{"compound": "ZrNbSe2Te2", "space_group": "C2/m", "method": "rVV10", "⟨d⟩ from the Nb site to its 6 NNs [Å]": 2.789}
{"compound": "AuRbF6", "space_group": "R-3", "method": "DFT (LDA)", "remark": "doubtful: it includes the strain energy of another functional's geometry", "formation energy per atom [eV/atom]": -1.67}
{"compound": "TaCoIr", "space_group": "P63/mmc", "method": "BEEF-vdW", "density of states N(E) averaged over approximately E_F ± 0.2 eV [states/eV per atom]": 0.775}
{"compound": "Hg2Cd3SSe4", "space_group": "R3m", "method": "Stillinger-Weber (force field)", "atomic volume [A^3/atom]": 27.3}
{"compound": "IrFeYSi2", "space_group": "I-4m2", "method": "DFT-HSE06", "bulk modulus K [GPa]": 169}
{"compound": "Ti3Ru2Ir", "space_group": "I4/mmm", "system": "+2.4% biaxial strain in the (001) plane", "method": "DFT-r2SCAN", "lattice strain Δd/d_0 of the (001) planes [%]": -1.830}
{"compound": "Zr2LaSi", "space_group": "Cmcm", "method": "DFT-PBEsol", "atomic volume [A^3/atom]": 23.5}
{"compound": "CoVSi", "space_group": "F-43m", "method": "DFT-PBEsol", "electron effective mass [m₀]": 0.33}
{"compound": "GaAlIn3P2As3", "space_group": "Pm", "system": "-2.4% uniaxial deformation along [001], cell otherwise fixed", "method": "PET-OMAD-S (machine-learned potential)", "ΔE vs. the undeformed cell [meV/atom]": 5.512, "uniaxial tensile stress (negative in compression) [GPa]": -2.989}
{"compound": "Zn7CdS7Se", "space_group": "P3m1", "method": "B3PW91", "photon energy at which the absorption coefficient reaches 10 μm⁻¹ [eV]": 4.218, "reflectance R at λ = 589 nm [%]": 16.79, "RI at 589 nm": 2.388, "extinction coefficient k at 589 nm": 0.001, "RI at 193 nm": 3.009, "extinction coefficient k at 193 nm": 1.090}
{"compound": "ordered Si0.5Sn0.5", "space_group": "I-4", "method": "GFN1-xTB (tight binding)", "atomic volume [A^3/atom]": 26.8}
{"compound": "Ni2WTiSi2", "space_group": "P21/m", "system": "at 5 GPa", "method": "DFT-r2SCAN", "density of states N(E) averaged over approximately E_F ± 0.4 eV [states/eV per atom]": 0.578}
{"compound": "C12H18Cd2Cl4N6Se2", "space_group": "P-1", "method": "r²SCAN+D3(BJ)", "calculated minimum direct band gap [eV]": 2.929}
{"compound": "Ni2Mn3Cr", "space_group": "Amm2", "system": "at 8 GPa", "method": "SCAN", "density of states N(E) averaged over approximately E_F ± 0.2 eV [states/eV per atom]": 1.196}
{"compound": "Lu3O", "space_group": "P63/mcm", "system": "+1.6% equibiaxial strain in (10-10)", "method": "r²SCAN+SOC", "density of states N(E) averaged over approximately E_F ± 0.2 eV [states/eV per atom]": 0.833, "ΔE vs. the undeformed cell [meV/atom]": 4.911, "average of the two in-plane principal stresses (tension taken as positive) [GPa]": 2.280}
{"compound": "rhombohedral AlBiO3", "space_group": "R3c", "system": "biaxially strained by +2% in the (10-10) plane, cell otherwise fixed", "method": "DFT-HSE06", "calculated band gap [eV]": 4.25}
{"compound": "BiCdBaNa", "space_group": "F-43m", "method": "MACE-MPA-0 (machine-learned potential)", "formation energy per atom [eV/atom]": -0.49}
{"compound": "AlFeNbMg", "space_group": "F-43m", "system": "constrained to the MgNbRuAl lattice", "method": "DFT-HSE06", "calculated minimum direct band gap [eV]": 1.522, "largest on-site spin moment [μ_B]": 0.001}
{"compound": "SnPb3SeSTe2", "space_group": "Pm", "system": "Pm chemical order, 20% hetero-pairs", "method": "vdW-DF3-opt1", "calculated band gap [eV]": 0.54}
{"compound": "PbCd4S5", "space_group": "Imm2", "method": "DFT-r2SCAN", "formation energy per atom [eV/atom]": -0.71}
{"compound": "NbTe3", "space_group": "Cmcm", "method": "vdW-DF-cx", "atomic volume [A^3/atom]": 26.1}
{"compound": "CuInSe2", "space_group": "C2/m", "method": "DFT (LDA)", "remark": "doubtful: it includes the strain energy of another functional's geometry", "energy per atom referenced to the R-3m atomic arrangement [meV/atom]": 11.59}
{"compound": "CoK5SeO2", "space_group": "P4/mmm", "method": "DFT-PBEsol", "a [Å]": 5.274, "c-axis length [Å]": 8.664, "ρ [g cm⁻³]": 2.518, "mean nearest-neighbor separation [Å]": 2.433}
{"compound": "Ti2GaN", "space_group": "R-3m", "method": "r²SCAN+rVV10", "density of states N(E) averaged over approximately E_F ± 0.2 eV [states/eV per atom]": 0.409, "average Fermi velocity [10⁵ m/s]": 3.433}
{"compound": "Ti2CaSrO6", "space_group": "P4/mmm", "method": "MACE-MPA-0 (machine-learned potential)", "formation energy per atom [eV/atom]": -3.26}
{"compound": "Be5Hg2S7", "space_group": "I-4m2", "method": "DFT-HSE06", "calculated band gap [eV]": 1.89}
{"compound": "Zn4Ag3Mn", "space_group": "P4/mmm", "method": "DFT (LDA)", "density of states N(E) averaged over approximately E_F ± 0.2 eV [states/eV per atom]": 0.337, "near-E_F spin polarization [%]": -19.59, "largest on-site spin moment [μ_B]": 2.536, "magnetocrystalline anisotropy energy E_MCA (positive favors an easy axis) [meV/atom]": 0.062, "MAE density (easy axis if positive) [MJ/m³]": 0.685, "orbital moment m_orb of the most strongly magnetic element [μ_B]": 0.026}
{"compound": "Al3Ga5Te3Se5", "space_group": "P3m1", "system": "at 1 GPa", "method": "rev-vdW-DF2", "remark": "doubtful", "electron effective mass [m₀]": 0.38}
{"compound": "L12 GaPt3", "lab value": "GaPt3 (P4/mbm): volume = 14.76 Å³/atom (diffraction)", "method": "PET-OMat-S (machine-learned potential)", "atomic volume [A^3/atom]": 15.3}
{"compound": "Mo3SnSSe7", "space_group": "Pm", "method": "rev-vdW-DF2", "atomic volume [A^3/atom]": 21.6}
{"compound": "Sn2AgLaMg", "space_group": "I-4m2", "method": "PET-MAD-S 1.6 (machine-learned potential)", "lowest q = 0 optical phonon frequency ν_opt (minus sign if imaginary) [1/cm]": 31.99}
{"compound": "Al4Cu5", "space_group": "I4/mmm", "system": "-3% axial strain in the [100] direction", "method": "EAM (force field)", "atomic volume [A^3/atom]": 12.5}